Simulation summary

A sheet of Cd2I3Cl (space group R-3m) (1 layer) was studied in PBEsol+D3, where its ionization energy equals 6.26 eV.

Within GGA-PBE, the (110) surface of Fe2NiNO (space group I4mm) (5.9 Å film) (remark: doubtful) is found to have a density of states within about 0.2 eV of the Fermi energy of 0.889 states/eV per atom.

A sheet of Sc3Sb3Se2STe6 was studied in HSE (remark: doubtful), where its ionization energy equals 4.41 eV.

the (11-20) Ga<sub>2</sub>AlAsSb<sub>2</sub> surface (space group P3m1, #156) (6.5 Å thick film) was studied in HSEsol, where its ionization energy equals 5.33 eV.

the (110) NaScHgCd surface (space group P4mm, #99) (9.8 Å thick film) was studied in GGA-PBEsol, where its surface energy per unit area equals 0.80 J m⁻².

Within r²SCAN, K<sub>4</sub>Mg<sub>3</sub>NiF<sub>12</sub> (space group Im-3m, #229) is found to have a density ρ of 3.403 g cm⁻³, an average distance from each atom to its closest neighbor of 2.148 angstrom, an a of 7.956 angstrom, a mean bond length at the Ni site for 6-fold coordination of 2.004 angstrom and a mean bond length at the Mg site for 6-fold coordination of 1.984 angstrom.

A Ga atom occupying a Ge lattice site (GaGe) in SnGe<sub>2</sub>SiO<sub>8</sub> (space group C2, #5) (substitution level 1/4) was studied in GGA-PBEsol, where its total spin moment per cell equals 1 μB and its maximum local spin moment equals 0.356 μB.

Within HSE06@PBE, the (100) surface of LaSi2TaO8 (space group I-4m2) (10.3 Å film) is found to have a conduction band minimum below the vacuum level of 3.22 eV.

CoGa2 (space group P4/mmm) was studied in r²SCAN, where its density of states within about 0.2 eV of the Fermi energy equals 0.362 states/eV per atom and its ⟨v<sub>F</sub>⟩ equals 6.061 10⁵ m/s.

Within vdW-DF-C09, Ba<sub>2</sub>ZrTiO<sub>6</sub> (space group P4mm, #99) is found to have an E<sub>f</sub> of -3.62 eV per atom.

Within SevenNet-l3i5 (machine-learned potential), cubic sodium tantalate (space group Pm-3m, #221) is found to have a V/N of 12.6 A^3/atom. Experiment gives it a volume of 12.15 Å³/atom (diffraction).

A sheet of Ga2TeSe (space group P63mc) (1 layer) was studied in LDA (remark: doubtful: it includes the strain energy of another functional's geometry), where its E<sub>f</sub> equals -0.39 eV per atom.

Within SCAN, a Bi atom occupying a Ge lattice site (BiGe) in GeSi<sub>2</sub>N<sub>4</sub> (space group Cc, #9) (substitution level 1/4) is found to have a total spin moment per cell of 1 μB and a maximum local spin moment of 0.199 μB.

A neutral Si-site vacancy (VSi) (site 8 of 9) in ordered Sn<sub>0.1</sub>Si<sub>0.9</sub> (space group Cm, #8) (30 atoms per supercell) was studied in HSE (remark: doubtful: the moment doesn't fit the electron count, so bands are partly filled on this k-mesh), where its computed highest occupied to lowest unoccupied eigenvalue gap equals 0.000 eV, its total spin moment per cell equals 0.752 μB and its maximum local spin moment equals 0.193 μB.

Within GGA-PBE, the (110) MoSi2-type Ti<sub>2</sub>Zn surface (4.3 Å thick film) is found to have an E<sub>vac</sub> − E<sub>F</sub> of 4.13 eV.

Within vdW-DF-cx, a sheet of Hg2OI (space group C2/c) (2 layers) (remark: doubtful: the cells may differ in a second way, such as a distortion that only some of them made, so their differences needn't come from the stated change) is found to have a computed energy band gap of 1.98 eV.